DFT results

## rhombohedral CaAl2As2 in R-3m
GGA-PBEsol results
bulk modulus: 62 GPa

## SiSe2 in P-3m1, on the lattice of SiS2
rVV10 results
bulk modulus: 95 GPa

## orthorhombic MgTiO3 in Cmcm, constrained to the MgSiO3 lattice
r²SCAN results
bulk modulus: 382 GPa
measured: MgTiO3 (R-3): bulk modulus = 161 GPa (single crystal, high-pressure single-crystal X-ray diffraction)

## tetragonal Hf2CrAg in P4/mmm
r²SCAN results
bulk modulus: 133 GPa

## tetragonal V7Pt in I4/mmm
MACE-MPA-0 (machine-learned potential) results
bulk modulus: 212 GPa

## hexagonal YPdSi in P63/mmc
HSE06 results
bulk modulus: 95 GPa

## ErAsO4 in I41/a
MACE-MPA-0 (machine-learned potential) results
bulk modulus: 145 GPa

## rhombohedral Ni2CoAl4 in R-3m
GGA-PBEsol results
bulk modulus: 128 GPa

## cubic Ti7AlN2 in Fm-3m
BEEF-vdW results
bulk modulus: 161 GPa

## tetragonal LaAu4Al3 in P4/mmm
r²SCAN results
bulk modulus: 102 GPa

## tetragonal WRu4 in I4/m
HSE12s results
bulk modulus: 358 GPa

## tetragonal Ti8Fe6CoIr in I4/mmm
GGA-PBEsol results
bulk modulus: 209 GPa